First-principles data

With PBE0, we obtain for a sheet of SiF4 an IP of 12.90 eV.
With PBE+D3(BJ), we obtain for WMoSe4 [Pmma] (+3% biaxial strain in the (100) plane) a longest W–X distance (X = first-shell neighbor) of 2.554 Å and a (100) out-of-plane strain of -1.134 %.
Calculations on tetragonal ordered In$_{0.2}$Ga$_{0.8}$P [I$\bar{4}$m2, no. 119] with DFT (PBEsol) yield a theoretical energy band gap of 1.31 eV.
Calculations on HfSnSi2O8 [Pmmm] with DFT (PBE) yield a mean atomic volume of 10.5 Å3/atom.
Calculations on trigonal Al$_{2}$NP [P3m1, no. 156] with DFT (r2SCAN) yield an a-axis lattice constant of 3.463 Å, a lattice parameter c of 5.755 Å, a ρ$_{calc}$ of 2.749 g/cm3, a mean nearest-neighbor separation of 2.022 Å, a d$_{min}$(N–first shell) of 1.893 Å and a longest N–X distance (X = first-shell neighbor) of 2.058 Å.
Calculations on rhombohedral Ba$_{2}$BiTaO$_{6}$ [R$\bar{3}$, no. 148] ((0001) plane strained biaxially by +1.6%) with DFT (PBEsol) (remark: without LO-TO splitting) yield a highest Γ-point phonon frequency of 741 cm^-1.
Calculations on triclinic ordered GeS$_{0.25}$Se$_{0.75}$ [P$\bar{1}$, no. 2] with DFT (PBE) (remark: doubtful: the k-points may have missed a band edge, or a crossing of bands) yield a theoretical energy band gap of 0.95 eV. When GeS0.25Se0.75 (alloy, Pnma) is measured, the band gap is 1.27 eV (nanostructure, diffuse reflectance).
Calculations on face-centered cubic Cu with RPBE yield a density of electronic states g(E) within roughly 0.2 eV on either side of the Fermi level of 0.312 states/eV per atom, a Fermi velocity averaged over the Fermi surface of 10.79 10⁵ m/s, a shear modulus (VRH average) of 45.25 GPa, a Young's modulus E in the Hill approximation of 120.8 GPa, a C$_{11}$ of 152.7 GPa and a C$_{12}$ of 105.8 GPa. As measured, it has a shear modulus of 48 GPa (bulk), a Young's modulus of 120 GPa (293 K, soft), a C11 of 168 GPa (single crystal, 300 K) and a C12 of 121.4 GPa (single crystal, 300 K).
With MACE-MPA-0 (machine-learned potential), we obtain for monoclinic Ta$_{5}$TiN$_{3}$ [Cm, no. 8] a shear modulus (VRH average) of 106.9 GPa, a Young's modulus E in the Hill approximation of 285.9 GPa, a polycrystalline Poisson's ratio ν (Hill average) of 0.337, a longitudinal sound velocity v$_{l}$ (polycrystalline) of 5.625 km s⁻¹, an aggregate shear-wave velocity V$_{S}$ of 2.788 km s⁻¹ and a θ$_{D}$^el of 392.8 K.
Calculations on alpha-quartz GeO$_{2}$ with PW91 yield an E − E(C2/c) of -31.30 meV atom⁻¹.
With DFT (PBE), we obtain for Ca2TiReO6 [Fm-3m] a mean atomic volume of 12.0 Å3/atom.
With BLYP, we obtain for trigonal ordered WS$_{1.5}$Se$_{0.5}$ [P$\bar{3}$m1, no. 164] (ordered, space group P$\bar{3}$m1, 5% unlike pairs) a theoretical minimum direct energy gap of 1.657 eV.